ordered In0.8Al0.2As (space group Cm), (010) face, t_film = 6.5 Å | r²SCAN (remark: doubtful: it includes the strain energy of another functional's geometry) | specific surface energy 0.66 J/m^2
In2Li2SeS3 (space group C2), P replacing S (site 2 of 2), dopant: P, 16.7% | GGA-PBEsol | computed largest gap near EF 1.060 eV | computed HOMO-LUMO gap 0.000 eV
RuVTiC (space group P-3m1), neutral vacancy on the C sublattice (next to 6 V), 32 atoms per supercell | r²SCAN | density of electronic states g(E) within roughly 0.4 eV on either side of the Fermi level 0.717 states/eV per atom
GaAl5N6 (space group P31m), (10-10) face, t_film = 14.1 Å | GGA-PBEsol | E_vac − E_VBM 5.90 eV
Ge2SSe (space group Pmn21) | rev-vdW-DF2 | Hill-averaged shear modulus GH 20.92 GPa | Hill-averaged Young's modulus 50.81 GPa | Voigt-Reuss-Hill Poisson ratio ν_VRH 0.214
Ga5P4As (space group Cm), (010) surface, 7.8 Å film | GGA-PBEsol | electron affinity 4.21 eV
rock-salt AgCl, (001) face, t_film = 16.9 Å | GGA-PBEsol | specific surface energy 0.26 J/m^2
MgTaNbO6 (space group P-421m), (100) surface, 4.7 Å film | HSE06@PBE | computed VBM–CBM gap 5.05 eV
Cd2TeSe (space group P-4m2), neutral Cd vacancy, 32-atom cell, from the pure elements | PBE+D3 (remark: doubtful) | defect formation enthalpy ΔHf 2.58 eV
Nb2LiNaO6 (space group R3) | r2SCAN+D3(BJ) | computed largest gap near EF 3.749 eV | computed HOMO-LUMO gap 3.749 eV
AgLaO2 (space group P63/mmc) | PBE+D3(BJ) | computed direct band gap 2.889 eV
GeS, freestanding sheet | GGA-PBEsol | E_vac − E_VBM 4.54 eV
MoSTe (space group P-3m1), neutral antisite Te on the Mo sublattice, +3% biaxial strain in the (0001) plane of the ordered structure, 24-atom supercell, referenced to the pure elements | rev-vdW-DF2 | defect formation enthalpy ΔHf 4.02 eV
NiPtGeSi (space group P21/m), (010) face, t_film = 7.2 Å | GGA-PBE | specific surface energy 1.38 J/m^2
gamma-Ge3N4 (space group Fd-3m), S replacing N, 1/16 substitution | BLYP (remark: doubtful: it includes the strain energy of another functional's geometry) | energy of substitution 2.09 eV
Zn2BeSSe2 (space group P3m1), (11-20) face, t_film = 9.5 Å | r²SCAN | mean NN distance 2.253 Å | z_max − z_min of the slab's atomic positions 8.355 Å | shortest interatomic distance 2.070 Å
ordered Ge0.1Si0.9 (space group I-4), Sb replacing Si (site 1 of 3), 1/27 substitution | r²SCAN | energy of substitution 1.11 eV
AgKO2 (space group P21/c), (010) face, t_film = 5.6 Å | HSE06@PBE (remark: doubtful: the step to a band edge, which was taken from another method's bands, may not hold here) | computed VBM–CBM gap 1.29 eV
HgCdS2 (space group P63mc), (10-10) surface, 10.8 Å film | GGA-PBEsol | specific surface energy 0.37 J/m^2
NiTh (space group Pnma), (100) face, t_film = 20.8 Å | r²SCAN | computed VBM–CBM gap 0.00 eV
rock-salt ZrN (space group Fm-3m) | SevenNet-l3i5 (machine-learned potential) | volume 12.3 Å^3/atom; vs expt.: volume = 11.99 Å³/atom (diffraction)
Zn3SSe2 (space group Cmc21), (100) face, t_film = 5.9 Å | r²SCAN | mean NN distance 2.355 Å | z_max − z_min of the slab's atomic positions 4.208 Å | shortest interatomic distance 2.328 Å
ScGaO3 (space group C2/m), (100) surface, 12.5 Å film | GGA-PBEsol | mean NN distance 1.884 Å | z_max − z_min of the slab's atomic positions 10.38 Å | shortest interatomic distance 1.823 Å
Li2VO3 (space group Cc), (010) surface, 12.7 Å film | r²SCAN | WF 4.97 eV
Ga2NP (space group Pmn21), (100) face, t_film = 7.0 Å | PBE+D4 | computed VBM–CBM gap 1.92 eV
TiSi (space group Cmmm) | GGA-PBE | density of electronic states g(E) within roughly 0.4 eV on either side of the Fermi level 0.587 states/eV per atom
ZnLi3 (space group Fm-3m) | optB88-vdW | density of electronic states g(E) within roughly 0.4 eV on either side of the Fermi level 0.428 states/eV per atom
PtNiAl2 (space group Pmn21) | PET-OMat-S (machine-learned potential) | formation energy per atom -0.76 eV atom⁻¹
MgCd3S2Se2 (space group Cm), (010) surface, 6.3 Å film | GGA-PBEsol | E_vac − E_VBM 5.88 eV
AlCuNi (space group Cm), (010) face, t_film = 5.5 Å | AM05 | WF 4.06 eV
ordered Ga0.6Al0.4P (space group Cm) | HSE06@PBE | computed largest gap near EF 2.232 eV | computed HOMO-LUMO gap 2.232 eV
AlGaScN3 (space group I4mm), (110) face, t_film = 6.5 Å | GGA-PBE | computed VBM–CBM gap 1.49 eV